Simulation summary

formula  symmetry  case  method  remark  result  expt.
orthorhombic ordered PtIn1.5Al0.5(010)  Cmmm  film thickness 18.8 Å  DFT-LDA  -  work function Φ 4.54 eV  -
Zr4S2Se3Te3  P3m1  -  r²SCAN+rVV10  -  calculated electronic gap between occupied and empty levels 0.000 eV  -
rhombohedral Fe4Co  R-3m  -  DFT (PBE)  -  a 4.028 Å; lattice parameter c 12.35 Å  -
triclinic Li8SeS3O16  P1  -  DFT (PBE)  -  average electron effective mass 1.60 mₑ  -
Ge2SiN4  Cc  In substituting for Ge (site 1 of 2), 1 in 8  DFT (PBEsol)  -  substitution energy 2.66 eV  -
trigonal Hf3Zr4TaS16  P3m1  -  PBE+D3(BJ)  -  calculated bandgap 0.00 eV  -
rutile TiO2  P42/mnm  (100) surface, 4.6 Å film  DFT-LDA  -  E_vac − E_VBM 8.30 eV  TiO2 (P42/mnm): ionisation energy = 7.36 eV (single crystal, (001) face, photoelectron spectroscopy)
trigonal ordered CdS0.5Te0.5  P3m1  -  Stillinger-Weber (force field)  -  incompressibility 49 GPa  -
tetragonal YSc2N3  P4/mmm  neutral v_N defect (next to 6 Sc), 48-atom supercell  DFT-LDA  -  average outward movement of the atoms coordinating the defect site 0.095 Å; largest host-atom relaxation distance 0.117 Å  -
tetragonal Ba2Sb(100)  I4/mmm  film thickness 10.6 Å  DFT (PBE)  -  DOS within ~0.2 eV of E_F 0.620 states/eV per atom  -
In3AlP4  Cm  (010) surface, 10.3 Å film  r²SCAN+rVV10  doubtful: it includes the strain energy of another functional's geometry  E_surf 0.89 J/m^2  -
PbSi2Ge3  I-4m2  (100) surface, 8.2 Å film  DFT (PBE)  -  DOS within ~0.2 eV of E_F 0.321 states/eV per atom  -
hexagonal HfWN2(11-20)  P-6m2  film thickness 5.5 Å  DFT (PBEsol)  -  work function Φ 3.24 eV  -
trigonal MoSi4C5  P3m1  neutral C_Si defect (site 2 of 4), 40-atom supercell  GFN1-xTB (tight binding)  doubtful: the average over energy may be far from the value at the Fermi level itself, and can even change the other way  DOS within ~0.4 eV of E_F 0.207 states/eV per atom  -
CoTi  -  film with its surfaces parallel to the (110) planes, about 12 Å thick, with platinum in place of the outermost titanium  DFT (PBE)  -  net magnetization 0.19 Bohr magnetons per atom  -
monoclinic ordered Hf0.5Ti0.5GeSi(100)  C2  film thickness 8.7 Å  DFT (PBEsol)  -  calculated bandgap 0.00 eV  -